PBEsol predicts that Ti<sub>10</sub>CuSn<sub>6</sub> (space group #162) (strained +1.5% in shear between [1-100] and [11-20]) has a density of electronic states g(E) within roughly 0.4 eV on either side of the Fermi level of 0.971 states/eV per atom, a strain energy of 0.447 meV atom⁻¹ and a tangential stress of 0.592 GPa. LDA gives Ni2H (space group R-3m) (spins ferromagnetic) a formation enthalpy of -0.12 eV/atom. In experiments on NiH0.5 (alloy), the formation enthalpy is -2.2 kJ/mol (298 K, calorimetry). MACE-MPA-0 (machine-learned potential) predicts that Mn2Cu3 (space group C2/m) (+1% biaxial strain in the (001) plane) has a volume per atom of 12.9 Å³ per atom. r²SCAN+rVV10 predicts that ScZnInO<sub>4</sub> (space group #160) (uniaxially strained by -1.6% along [11-20]) has a volume per atom of 12.4 Å³ per atom. HSE06 gives wurtzite ZnTe a computed E<sub>gap</sub> of 2.29 eV. As measured, ZnTe (P63mc) has a band gap of 2.3 eV (nanostructure, micro-photoluminescence of single nanowires at room temperature). rev-vdW-DF2 gives WMoTe4 (space group P-6m2) (at 1.5 GPa) a ΔV/V of -3.482 %. PBE gives CrMnO<sub>4</sub> (space group #65) a volume per atom of 9.5 Å³ per atom. When CrMnO4 (Cmcm) is measured, the volume is 12.84 Å³/atom (298 K, diffraction). r2SCAN predicts that NaAgBr<sub>2</sub> (space group #123) has an electron effective mass m* of 0.24 m₀. LDA gives Sn<sub>2</sub>HfGeSi<sub>2</sub>N<sub>8</sub> (space group #6) ((001) plane strained biaxially by -1.6%) an electron effective mass m* of 0.33 m₀. PBE gives WP2 (space group C2/m) (+4.5% shear strain between [010] and [001]) a density of electronic states g(E) within roughly 0.2 eV on either side of the Fermi level of 0.286 states/eV per atom, a strain energy of 7.119 meV atom⁻¹ and a tangential stress of 3.370 GPa. PBE predicts that Sr<sub>2</sub>ZrSnO<sub>6</sub> (space group #124) (remark: doubtful) has a directionally averaged hole effective mass (harmonic mean) of 2.361 m₀. PBE+D3(BJ) predicts that WSSe (space group P-3m1) has a volume per atom of 18.6 Å³ per atom. SevenNet-0 (machine-learned potential) gives NbSiC<sub>2</sub> (space group #186) (remark: doubtful: it relaxed to a cell whose proportions differ from the given one's by over 8%) a second-order elastic constant C<sub>44</sub> of 65.35 GPa. PBEsol gives Cu<sub>2</sub>InGaS<sub>4</sub> (space group #82) an electron effective mass m* of 0.08 m₀. PW91 predicts that Cu<sub>4</sub>Cl<sub>3</sub>Br (space group #123) (remark: doubtful: it includes the strain energy of another functional's geometry) has a formation enthalpy of -0.15 eV/atom. PBEsol gives In6S7 (space group P21/m) a volume per atom of 22.6 Å³ per atom. As measured, it has a volume of 22.86 Å³/atom (diffraction). PET-OMat-S (machine-learned potential) predicts that MgGdFe4 (space group F-43m) (remark: not the ground state; without LO-TO splitting) has a highest optical phonon frequency at Γ of 252 1/cm. LDA gives ZrSnS<sub>2</sub>Se<sub>2</sub> (space group #8) ((100) plane strained biaxially by +2.4%) a volume per atom of 23.5 Å³ per atom. MACE-MPA-0 (machine-learned potential) gives SiGe (space group #156) (pressurized to 1 GPa) (remark: without LO-TO splitting) a highest optical phonon frequency at Γ of 408 1/cm. In the lab, Si0.5Ge0.5 (diamond-type random alloy, Fd-3m) shows a highest zone-centre phonon of 490 cm⁻¹ (film, 300 K, Raman scattering). rev-vdW-DF2 predicts that hexagonal BN (uniaxially strained by +1% along [1-100]) has a volume per atom of 9.0 Å³ per atom. As measured, unstrained BN (P63/mmc) has a volume of 9.04 Å³/atom (diffraction). GFN1-xTB (tight binding) predicts that NiAs-type BeTe has a modulus of rigidity (Hill average) of 56.64 GPa, a Young's modulus (Voigt–Reuss–Hill average) of 143.2 GPa and an energy relative to wurtzite of 822.6 meV atom⁻¹. PBEsol predicts that Y<sub>2</sub>Sc<sub>2</sub>AlInP<sub>6</sub> (space group #10) has a density of electronic states g(E) within roughly 0.4 eV on either side of the Fermi level of 0.200 states/eV per atom. rigid-ion Morse (force field) predicts that Ba<sub>3</sub>ZrSn<sub>2</sub>O<sub>9</sub> (space group #164) has a modulus of rigidity (Hill average) of 94.83 GPa, a Young's modulus (Voigt–Reuss–Hill average) of 237.9 GPa, a second-order elastic constant C<sub>11</sub> of 286.4 GPa, a second-order elastic constant C<sub>12</sub> of 97.70 GPa, a second-order elastic constant C<sub>13</sub> of 99.83 GPa and a second-order elastic constant C<sub>33</sub> of 284.6 GPa. r2SCAN predicts that LaTiNO<sub>2</sub> (space group #24) (remark: doubtful) has a directionally averaged hole effective mass (harmonic mean) of 0.929 m₀.